First-principles data

formula	symmetry	system	functional	remark	result	experimental value
intermetallic TaCo3	#69	-	MGGAC	-	average DOS within approximately ±0.4 eV of the Fermi level 0.767 states/eV per atom; spin polarization P close to the Fermi level -59.33 %; maximum site-projected spin moment 1.380 μB	-
cadmium manganese phosphide (CdMnP)	#129	-	SOGGA	-	volume per atom 14.5 A^3/atom	-
intermetallic Ta3Sn	#63	-	hybrid DFT (HSE06)	-	theoretical VBM–CBM gap 0.00 eV	Ta3Sn (A15, Pm-3n): band gap 0 eV (a metal, no gap)
sodium potassium gold phosphide (NaKAuP)	#40	-	DFT (r2SCAN)	doubtful: two programs disagree under PBEsol	conduction-band effective mass 0.36 m0	-
ZrSiC2	#31	-	DFT (r2SCAN)	-	E_f -0.30 eV atom⁻¹	-
Hf2Ti2C	P-3m1	on the lattice of Hf2Ti2O	hybrid DFT (HSE06)	without LO-TO splitting	highest Γ-point phonon frequency 618 1/cm	-
In2S	Cmcm	-	BEEF-vdW	-	volume per atom 28.0 A^3/atom	-
ThNF	#166	biaxially strained by +2.25% in the (0001) plane, cell otherwise fixed	hybrid DFT (HSE06)	-	theoretical VBM–CBM gap 3.30 eV	unstrained ThNF (R-3m): band gap 3.0 eV (approximate experimental value)
Heusler MnCo2Sb	Fm-3m	-	PBEsol+SOC	-	average DOS within approximately ±0.2 eV of the Fermi level 0.596 states/eV per atom; maximum site-projected spin moment 3.434 μB; magnitude of the largest atomic orbital magnetic moment 0.049 μB	-
CuAuAgSbTe4	#16	-	MGGAC	-	average DOS within approximately ±0.2 eV of the Fermi level 0.556 states/eV per atom	-
potassium thallium indium bromide (K2TlInBr4)	#10	-	MACE-MPA-0 (machine-learned potential)	-	minimum optical phonon frequency ω_min at the Γ point (imaginary modes negative) 22.03 1/cm	-
CuPSe	#62	-	AM05	-	volume per atom 19.3 A^3/atom	-
CaLiBN2	#119	-	DFT-PBEsol	-	minimum optical phonon frequency ω_min at the Γ point (imaginary modes negative) 115.6 1/cm; average ε_∞ 3.205; isotropically averaged refractive index n(λ → ∞) 1.790; refractive index difference n_e − n_o 0.195	-
ordered Hf0.5Zr0.5Mn2	#216	-	DFT-PBEsol	-	E_f -0.26 eV atom⁻¹	-
magnesium tantalum nitride (Mg3TaN3)	#63	+1% (100) biaxial strain	MACE-MPA-0 (machine-learned potential)	-	E(ε) − E(0) 0.830 meV/atom; mean in-plane stress σ_∥ (positive = tensile) 1.003 GPa	-
In4NSb2As	#8	-	MACE-MPA-0 (machine-learned potential)	-	E_f 0.02 eV atom⁻¹	-
potassium lithium tin sulfide (KLiSnS2)	#12	at 1 gigapascals	PET-MAD-S 1.6+D3(BJ) (machine-learned potential)	-	minimum optical phonon frequency ω_min at the Γ point (imaginary modes negative) 33.02 1/cm	-
silver copper aluminum telluride (AgCuAl2Te4)	#82	+2% (100) biaxial strain	DFT-PBEsol	without LO-TO splitting	highest Γ-point phonon frequency 312 1/cm	-
intermetallic LaGa2Al2	#69	-	HSE12s	-	average DOS within approximately ±0.4 eV of the Fermi level 0.390 states/eV per atom	-
Rh2CuAl9	P-3m1	-	PBEsol+DMFT	-	largest paramagnetic-state d-shell local moment at long times 0.044 μB; largest instantaneous d-shell magnetic moment 1.131 μB; quasiparticle mass renormalisation 1.024	-
laitakarite (Bi4Se3)	-	-	rVV10	-	minimum optical phonon frequency ω_min at the Γ point (imaginary modes negative) 25.45 1/cm	-
Sn3Pb3S4Se2	#156	-	DFT-PBEsol	-	volume per atom 25.5 A^3/atom	-
Ac4Se3STe2	#8	-	DFT (r2SCAN)	-	theoretical smallest direct gap 2.731 eV	-
Cd3Ga3Te2SeI3	P31m	-	r²SCAN+D3(BJ)	-	E_f -0.55 eV atom⁻¹	-